First-principles data

Calculations on wurtz-stannite AgCd2GaSe4 [Pmn21, No. 31] with mTASK yield a theoretical widest gap near the Fermi level of 1.904 eV and a theoretical gap between filled and empty levels of 1.904 eV. Measurements on it find a band gap of 1.7 eV (293 K, optical absorption edge).
Calculations on a neutral vacancy on the ruthenium sublattice (V_Ru) in RuCo4Ni2 [I4mm, No. 107] (35 atoms/cell) with DFT (r2SCAN) yield a mean outward shift of the defect site's first shell of neighbours of -0.073 Å and a largest shift of a host atom of 0.238 Å.
With hybrid DFT (HSE06), we obtain for substitutional antimony on the tellurium site (Sb_Te) (next to 2 Cd and 2 Hg) in Cd3HgSe2Te2 [Cm, No. 8] (1 in every 8 substituted) (remark: doubtful: it includes the strain energy of another functional's geometry) a substitution energy of 1.60 eV.
With PBEsol+D3(BJ), we obtain for Na3SeH [Pm-3m] a volume of 17.0 Å³ per atom.
Calculations on a sheet of NbTe5 [Cmcm, No. 63] (1-layer slab) with HSE06+D3(BJ) yield a density of states within about 0.2 eV of the Fermi level of 0.312 states/eV per atom.
Calculations on TiRhP [P-62m, No. 189] with DFT (r2SCAN) yield a theoretical band gap of 0.00 eV.
With DFT-PBEsol, we obtain for Ge substituting for Ga in Sr3Ir4Ga4 [I-42m] (1 in 12) a density of states within about 0.4 eV of the Fermi level of 0.550 states/eV per atom.
Calculations on InGaSe2 [C2/m] with HSE06+D3 yield a theoretical smallest direct gap of 1.521 eV.